Q: What does PET-OMat-S (machine-learned potential) give for Nb4Mo in P-1?
A: The average volume per atom is 17.7 Å³ per atom.

Task: estimate the HSE06 hybrid DFT result for MgCuTeF in P4/nmm.
Answer: theoretical E_gap 0.86 eV

Task: estimate the GW (G₀W₀@HSE06) result for BaPtSeO6 in P312 (on the lattice of BaPtTeO6).
Answer: theoretical direct gap Eg,dir 4.161 eV

Q: What does EDIP (force field) give for 4H-SiC (-1.5% biaxial strain in the (10-10) plane)?
A: The average volume per atom is 10.2 Å³ per atom.
As measured, unstrained SiC (R3m) has a volume of 10.33 Å³/atom (diffraction).

Q: What does r2SCAN meta-GGA give for CdInGaSe2Te2 in C2 (+2.4% uniaxial strain along [001])?
A: The cell parameter a is 8.650 Å, the cell length b is 11.32 Å, the c lattice constant is 6.306 Å, the ρ is 5.310 g/cm3, the average distance from each atom to its closest neighbor is 2.552 Å and the minimum distance from In to its nearest neighbors is 2.630 Å.

Task: estimate the OFR2 result for Nb3Au in Pm-3n (-1.5% biaxial strain in the (111) plane).
Answer: average volume per atom 17.2 Å³ per atom
Experiment gives unstrained Nb3Au (Pm-3n) a volume of 17.56 Å³/atom (diffraction).

Task: estimate the r2SCAN meta-GGA result for Ba2CuPtGe6 in Amm2.
Answer: formation energy -0.52 eV per atom

Q: What does DFT (PBEsol) give for Mg6La4CdAg in Fmm2?
A: The near-Fermi-level density of states (DOS, window half-width ≈ 0.4 eV) is 0.824 states/eV per atom, the isotropic shear modulus μ (Hill approximation) is 21.96 GPa, the Young's modulus (Voigt–Reuss–Hill average) is 55.72 GPa, the Poisson's ratio νH in the Hill approximation is 0.269, the aggregate compressional wave velocity VP is 3.776 km s⁻¹ and the vt (polycrystal) is 2.124 km s⁻¹.

Task: estimate the DFT-LDA result for CsCu3O2 in P-3m1.
Answer: theoretical direct gap Eg,dir 1.495 eV

Task: estimate the DFT-LDA result for RbNaCdSnS4 in I-4.
Answer: average electron effective mass 0.26 m_0

Task: estimate the DFT (PBEsol) result for YAgAs in P-6m2.
Answer: incompressibility 92 GPa

Task: estimate the r2SCAN meta-GGA result for 10H-ZnS.
Answer: average volume per atom 19.6 Å³ per atom
Experimentally, it has a volume of 19.76 Å³/atom (10-layer polytype, diffraction).

Q: What does WC give for ordered Ge0.125Si0.875 in P3m1?
A: The theoretical E_gap is 0.28 eV.

Task: estimate the MS-PBEl result for CaZnP in C2/m (+2% uniaxial strain along [010]).
Answer: theoretical E_gap 0.85 eV

Q: What does DFT (PBEsol) give for ZrPdSn in P63mc (remark: doubtful)?
A: The bulk resistivity at room temperature is 48.5 μΩ-cm.

Task: estimate the DFT (PBEsol) result for KTlH2Cl4 in I422.
Answer: average volume per atom 23.4 Å³ per atom

Task: estimate the SG4 result for MgBePb2P2As2 in P1.
Answer: isotropic shear modulus μ (Hill approximation) 25.30 GPa, Young's modulus (Voigt–Reuss–Hill average) 66.12 GPa, highest phonon frequency at q = 0 for the cell used in the calculation 573.4 1/cm, Poisson's ratio νH in the Hill approximation 0.306, aggregate compressional wave velocity VP 4.008 km s⁻¹ and vt (polycrystal) 2.117 km s⁻¹

Task: estimate the r2SCAN+D3(BJ) result for Ga3BP4 in Amm2.
Answer: average volume per atom 18.0 Å³ per atom

Task: estimate the rVV10 result for YBiO2I2 in P4mm (+3% biaxial strain in the (001) plane).
Answer: frequency of the lowest Γ-point optical mode (negative values denote imaginary frequencies) 30.81 1/cm

Task: estimate the vdW-DF2 result for Cs2AuF in R-3m.
Answer: theoretical direct gap Eg,dir 2.955 eV

Task: estimate the PET-OMat-S (machine-learned potential) result for ScS2 in C2/m.
Answer: average volume per atom 19.8 Å³ per atom

Task: estimate the r2SCAN meta-GGA result for AlSiCN in P3m1 (+2.4% biaxial strain in the (0001) plane, other dimensions held).
Answer: E_strain 20.76 meV per atom and average in-plane stress (σxx + σyy)/2 (tensile > 0) 12.66 GPa

Task: estimate the HSE06 hybrid DFT result for ordered InP0.75Sb0.25 in R3m (on the lattice of In4As3Sb).
Answer: theoretical E_gap 0.00 eV

Task: estimate the r2SCAN meta-GGA result for ordered Sc2Se2.5S0.5 in Pm.
Answer: mean electronic dielectric constant ε∞ 7.561 and zero-frequency electronic refractive index (directional average) 2.750

Q: What does DFT (PBEsol) give for Ba3NF3 in P21/m?
A: The formation energy is -2.67 eV per atom.

Q: What does DFT-LDA give for Mg2CuGaSe4 in I-42m?
A: The average electron effective mass is 0.11 m_0.

Q: What does PET-OMat-S+D3(BJ) (machine-learned potential) give for InAl2P2As in Imm2?
A: The frequency of the lowest Γ-point optical mode (negative values denote imaginary frequencies) is 75.01 1/cm, the mean phonon thermal conductivity κph at a temperature of 300 K is 23.41 W m⁻¹ K⁻¹ and the average κL at 300 K (isotopically pure) is 23.44 W m⁻¹ K⁻¹.

Q: What does DFT (PBEsol) give for hexagonal HfB2 (+1.5% biaxial strain in the (10-10) plane)?
A: The frequency of the lowest Γ-point optical mode (negative values denote imaginary frequencies) is 425.4 1/cm.

Q: What does r2SCAN+D4 give for Al6N4PAs in P3m1?
A: The formation energy is -0.99 eV per atom.

Task: estimate the HSE06 hybrid DFT result for Li2LuBiTe4 in P2/m.
Answer: theoretical direct gap Eg,dir 2.041 eV and hole effective mass (harmonic mean over directions) 0.274 m_0

Task: estimate the MACE-MPA-0 (machine-learned potential) result for ZnBiP in I212121.
Answer: formation energy 0.05 eV per atom

Task: estimate the MACE-MPA-0 (machine-learned potential) result for Ni2GeS4 in I-42m.
Answer: isotropic shear modulus μ (Hill approximation) 16.84 GPa, Young's modulus (Voigt–Reuss–Hill average) 44.47 GPa, C11 51.03 GPa, C12 29.21 GPa, C13 38.72 GPa and C33 67.24 GPa